Formula  Symmetry  Case  Theory  Remark  Result  experimental value
SnBiSbS4  -  freestanding sheet  PET-MAD-S 1.6 (machine-learned potential)  without LO-TO splitting  highest Γ-point phonon frequency 257 1/cm  -
CoNiSn2  P-3m1, no. 164  -  DFT (PBE)  -  C13 82.21 GPa; C33 179.9 GPa; C44 80.82 GPa; VRH Poisson's ratio 0.307; longitudinal sound speed in the polycrystalline material 4.632 km/s; isotropic aggregate V_S 2.447 km/s  -
wurtzite beryllium oxide  -  +3% uniaxial strain along [0001]  DFT (PBEsol)  -  a 2.685 Å; c-axis lattice parameter 4.509 Å; density ρ 2.951 g/cc; mean NN distance 1.649 Å; smallest first-neighbour distance of beryllium 1.649 Å; longest Be–neighbour distance in the first coordination sphere 1.692 Å  unstrained BeO (P63mc): density = 3.02 g/cm³ (theoretical density); unstrained BeO (hexagonal, P63mc): a = 2.7, c = 4.384 Å
In2GaP2As  P3m1, no. 156  -  r2SCAN meta-GGA  -  Debye temperature from elastic constants 311.9 K  -
pyrochlore lutetium hafnate  -  -  MACE-MPA-0 (machine-learned potential)  -  incompressibility 193 GPa  -
Fe2RuPd  Pmmm, no. 47  on the lattice of Fe2CoPd  DFT (PBEsol)  -  calculated E_gap 0.0 eV  -
TiSi3O8  P-3m1  P3m1 order with 20% unlike pairs  DFT (PBE)  -  calculated E_gap 3.2 eV  -
CdZn4S5  I-4m2  -  DFT (PBEsol)  -  electron effective mass 0.15 m0  -
TaNbMo2C2  P3m1, no. 156  -  WC  -  formation energy from the elements -0.4 eV atom⁻¹  -
LiInO2  I41/amd  +2% uniaxial strain along [001], other dimensions held  HSE06@PBE  -  calculated direct band gap 3.958 eV  -
ScCu2InO4  P2/m, no. 10  -4.5% uniaxial strain along [100]  SevenNet-0 (machine-learned potential)  -  strain-induced change in total energy 10.53 meV atom⁻¹; uniaxial stress (tension positive) -5.352 GPa  -
LiNbS2  P-6m2  -1.5% biaxial strain in the (0001) plane  DFT (PBEsol)  -  N(E) within ~0.4 eV of E_F 0.326 states/eV per atom; strain-induced change in total energy 4.303 meV atom⁻¹; mean in-plane stress (negative in compression) -2.788 GPa  -
In3GaTe2Se2  F222, no. 22  -  r2SCAN meta-GGA  -  a 7.025 Å; b 11.59 Å; c-axis lattice parameter 11.79 Å; density ρ 5.726 g/cc; mean NN distance 2.890 Å; smallest first-neighbour distance of gallium 3.481 Å  -
As3Sb  Pm, no. 6  -  DFT (PBEsol)  -  a 4.151 Å; b 3.925 Å; c-axis lattice parameter 5.738 Å; density ρ 6.175 g/cc; mean NN distance 2.583 Å; ∠(a, c) of the conventional cell 94.54 °  -
PbAg2ZrTe4  Cmm2, no. 35  -  SevenNet-l3i5 (machine-learned potential)  -  V/N 36 Å^3/atom  -
TaSi2C3  Imm2, no. 44  +2% biaxial strain in the (001) plane  rev-vdW-DF2  -  N(E) within ~0.2 eV of E_F 0.229 states/eV per atom; strain-induced change in total energy 9.577 meV atom⁻¹; mean in-plane stress (negative in compression) 6.349 GPa  -
HfMoN2  P-6m2  +1.5% biaxial strain in the (0001) plane  BLYP  -  N(E) within ~0.2 eV of E_F 0.653 states/eV per atom; average v_F 2.948 10⁵ m/s  -
zinc-blende ZnS  F-43m, no. 216  at 3 GPa  GW (G0W0@PBE)  -  calculated E_gap 3.3 eV  ZnS (zincblende, F-43m) at ambient pressure: band gap = 3.68 eV (300 K)
KAgAl2F8  Cmmm, no. 65  -  DFT (PBEsol)  -  V/N 13 Å^3/atom  -
ordered W0.5Mo0.5O3  Amm2, no. 38  +1% biaxial strain in the (001) plane  CHGNet 0.3.0 (machine-learned potential)  -  strain-induced change in total energy 2.229 meV atom⁻¹; mean in-plane stress (negative in compression) 2.416 GPa  -
MgCd2ZnS4  P3m1, no. 156  -2.4% uniaxial strain along [11-20]  DFT (PBEsol)  without LO-TO splitting  highest Γ-point phonon frequency 377 1/cm  -
ordered ZnS0.8Se0.2  R3m, no. 160  -1% uniaxial strain along [0001]  DFT (PBEsol)  -  mean ε_trans 0.251 %  -
cubic perovskite YAlO3  Pm-3m  -  SCAN  -  electron effective mass 0.47 m0  -
zinc silicon nitride (ZnSiN2)  P3m1, no. 156  -  DFT-LDA  -  formation energy from the elements -0.8 eV atom⁻¹  -
LaNi2Ge2  I4/mmm  at 8 GPa  AM05  -  N(E) within ~0.2 eV of E_F 0.750 states/eV per atom  -
ordered Au2Ge1.5Si1.5  P-6m2, no. 187  -  DFT-LDA  -  N(E) within ~0.2 eV of E_F 0.425 states/eV per atom  -
Pb2GeS2Se  P3m1, no. 156  -  revPBE  -  formation energy from the elements -0.4 eV atom⁻¹  -
GaVSe4  Cmmm, no. 65  -  DFT (PBEsol)  -  V/N 22 Å^3/atom  -
6H-silicon carbide  -  started as P63mc (form 2)  PBE+D3(BJ)  -  mean high-frequency relative permittivity 7.071; n_avg (long-wavelength limit, mean over directions) 2.659; linear birefringence (e-ray index minus o-ray index) 0.045  electronic permittivity = 6.7 (6H, 300 K), refractive index = 2.67 (α, 6H), size of the birefringence = 0.043 (6-layer polytype, at 589 nm, Thibault's sodium-light value)
LaYRu4Sb4  C2/m, no. 12  -  MS2  -  N(E) within ~0.2 eV of E_F 0.427 states/eV per atom  -
Ba4CaZr5O15  Cmmm, no. 65  +1% uniaxial strain along [001]  DFT (PBE)  -  a 5.948 Å; b 29.66 Å; c-axis lattice parameter 4.252 Å; density ρ 5.692 g/cc; mean NN distance 2.268 Å; smallest first-neighbour distance of barium 2.930 Å  -
Al2SeS  Pmn21  +0.8% uniaxial strain along [100]  HSE06@PBE  -  calculated direct band gap 2.454 eV  -